Calculated properties

| formula | space group | case | method | remark | volume [Å^3/atom] | observed |
|---|---|---|---|---|---|---|
| WMoGe2Si2 | Cm | - | SevenNet-l3i5 (machine-learned potential) | - | 14.6 | - |
| Cd4ZnSeS4 | Cm | - | BLYP | - | 26.4 | - |
| wurtzite BAs | - | - | PET-MAD-S 1.6 (machine-learned potential) | - | 13.7 | BAs (F-43m): volume 13.63 Å³/atom (diffraction) |
| ordered Ta₀.₅Nb₀.₅P | Imm2 | - | SevenNet-0 (machine-learned potential) | - | 16.1 | - |
| L12 YAl₃ | - | - | SevenNet-0 (machine-learned potential) | - | 19.4 | - |
| TiO₂-B | - | -0.75% [010] uniaxial strain | Buckingham (force field) | - | 11.9 | unstrained TiO2 (P42/mnm): volume 10.40 Å³/atom (diffraction) |
| LaYTa₂O₈ | C2 | - | SevenNet-l3i5 (machine-learned potential) | - | 13.4 | - |
| SnSiGe2 | R3m | - | SevenNet-0 (machine-learned potential) | - | 25.5 | - |
| TaNbN | P3m1 | - | DFT (PBEsol) | - | 13.3 | - |
| RbLiSO | P3m1 | - | DFT (PBE) | - | 23.5 | - |
| CuBiTe2 | R-3m | - | DFT-LDA | - | 25.5 | - |
| Li₂O | Pn3̄m | - | DFT (PBEsol) | - | 12.0 | Li2O (Fm-3m): volume 8.18 Å³/atom (diffraction) |
| CaSO₄ | F4̄3m | -1% [111] uniaxial strain | PBEsol+D3(BJ) | - | 25.1 | unstrained CaSO4 (Cmcm): volume 12.72 Å³/atom (diffraction) |
| Ba2TiSnO6 | P4/mmm | at 4 GPa | DFT (PBEsol) | - | 13.1 | - |
| TaWCN | Cm | - | SevenNet-0 (machine-learned potential) | - | 11.0 | - |
| ordered Sn₀.₇₅Si₀.₂₅ | P3m1 | - | GFN1-xTB (tight binding) | - | 30.7 | - |
| TiTaMo₆ | P4/mmm | under an applied pressure of 1.5 GPa | PET-MAD-S 1.6 (machine-learned potential) | - | 15.8 | - |
| Cd₆S₄SeTe | P3m1 | - | PET-MAD-S 1.6 (machine-learned potential) | - | 27.4 | - |
| V3W | Fm-3m | - | SevenNet-0 (machine-learned potential) | - | 14.1 | - |
| Zr₄Al₃C₆ | P6₃/mmc | - | DFT (PBEsol) | - | 12.1 | - |
| BaMg2Bi2 | P-3m1 | - | DFT (PBE) | doubtful: the cell isn't fully relaxed | 36.1 | volume 33.63 Å³/atom (diffraction) |
| Ag | - | under an applied pressure of 2 GPa | DFT (PBEsol) | - | 16.4 | Ag (Fm-3m) at ambient pressure: volume 17.06 Å³/atom (diffraction) |
| CsMgBiH₆ | P3m1 | - | r2SCAN+D3(BJ) | - | 19.1 | - |
| HfWTi2O8 | Cmmm | - | DFT (PBEsol) | doubtful | 11.1 | - |